First-principles data

Task: estimate the r²SCAN result for Y3MnNi8 (space group No. 166).
Answer: lowest plasma frequency of any direction 2.59 eV, highest plasma frequency of any direction 2.61 eV, root-mean-square Fermi velocity 2.15 10⁵ m/s, resistivity times mean free path 18.9 10⁻¹⁶ Ω m², resistivity times mean free path, along the best axis 18.6 10⁻¹⁶ Ω m² and resistivity times mean free path, along the worst axis 19.6 10⁻¹⁶ Ω m²

Q: What does HSE06 give for Cs2Cd3GeAs4 (space group C222)?
A: The calculated band gap is 0.57 eV.

Task: estimate the HSEsol result for RbAuI3 (space group C2/m).
Answer: calculated band gap 1.27 eV
In experiments on it, the band gap is 1.11 eV (distorted double perovskite, monoclinic, powder absorption spectroscopy).

Task: estimate the r²SCAN result for NiIr3Si2 (space group No. 11).
Answer: volume 12.8 Å³/atom

Q: What does r²SCAN+rVV10 give for zinc thioaluminate (space group No. 7)?
A: The formation energy is -1.19 eV/atom.

Task: estimate the r²SCAN result for Sc2MnCo (space group Fm-3m).
Answer: density 4.84 g/cm³, energy above competing phases 46 meV/atom, cohesive energy 4.16 eV/atom and states at Fermi level 0.37 per eV per atom

Q: What does r²SCANh give for LiGaGe-type lithium zinc antimonide?
A: The calculated band gap is 1.18 eV.

Task: estimate the r²SCAN result for Nb6Co16Si7 (space group No. 225).
Answer: formation energy -0.47 eV/atom

Q: What does GGA-PBE give for WBeB (space group No. 62)?
A: The shear modulus is 174.5 GPa and the Young's modulus is 429 GPa.

Task: estimate the r²SCAN result for Mg2Rh2Zn3Pb (space group No. 194).
Answer: volume 16.5 Å³/atom

Q: What does r²SCAN give for Ca6AuN3Br2 (space group No. 164)?
A: The volume is 20.3 Å³/atom.

Task: estimate the G0W0 from r²SCAN result for Li3AuC4 (space group No. 12).
Answer: calculated excess of the least direct gap over the band gap by G0W0, before the exciton 0.49 eV

Q: What does r²SCAN give for ThAl3 (space group I4/mmm)?
A: The formation energy is -0.15 eV/atom.
Experiment gives ThAl3 (P63/mmc) a formation enthalpy of -26.7 kcal/mol (298 K).

Q: What does r²SCAN+rVV10 give for Na2FeSe2 (space group No. 72)?
A: The bulk modulus is 35 GPa.

Q: What does r²SCAN+rVV10 give for K3CrTe2 (space group No. 72)?
A: The magnetic moment is 0.00 μB/atom.

Task: estimate the GGA-PBE result for LaSn2 (space group No. 141).
Answer: formation energy -0.67 eV/atom

Task: estimate the r²SCAN result for cadmium tellurate (space group No. 13).
Answer: formation energy -1.18 eV/atom

Q: What does GGA-PBE give for ScMg2Si2 (space group No. 127)?
A: The formation energy is -0.20 eV/atom.

Task: estimate the r²SCAN+U result for cubic potassium hexafluoromanganate(IV) (remark: the magnetic order is undecided).
Answer: magnetic moment 0.00 μB/atom

Q: What does r²SCAN+rVV10 give for BaAgSb (space group No. 194)?
A: The magnetic moment is 0.00 μB/atom.

Task: estimate the PBE+D3 result for (POBr3)2(Br2) (space group No. 2).
Answer: volume 31.7 Å³/atom

Q: What does r²SCAN give for TmMn4Ge2 (space group P42/mnm) (remark: 4f moments left out)?
A: The magnetic moment is 0.00 μB/atom.

Q: What does r²SCAN+U give for CrNbF6 (space group No. 2)?
A: The density is 3.72 g/cm³.

Q: What does r²SCAN give for V2BC (space group No. 63)?
A: The shear modulus is 194 GPa and the Young's modulus is 473 GPa.

Q: What does r²SCAN give for CaY2I6 (space group No. 12)?
A: The volume is 40.0 Å³/atom.

Q: What does optB86b-vdW give for K2PtAs2 (space group No. 65)?
A: The volume is 27.2 Å³/atom.

Task: estimate the rev-vdW-DF2 result for PtGeBr6 (space group No. 148).
Answer: formation energy -0.36 eV/atom

Task: estimate the r²SCAN+U result for SrLaCoO4 (space group I4mm).
Answer: density 6.53 g/cm³

Q: What does PBE+U give for corundum-type cobaltic oxide?
A: The formation energy is -1.20 eV/atom.

Q: What does r²SCAN give for BaCo2Al6Si3 (space group No. 191)?
A: The formation energy is -0.32 eV/atom.

Q: What does r²SCAN give for K3Co5S9 (space group No. 8)?
A: The formation energy is -0.64 eV/atom.

Task: estimate the HSE06 result for CsRbAt2 (space group No. 141).
Answer: calculated band gap 3.95 eV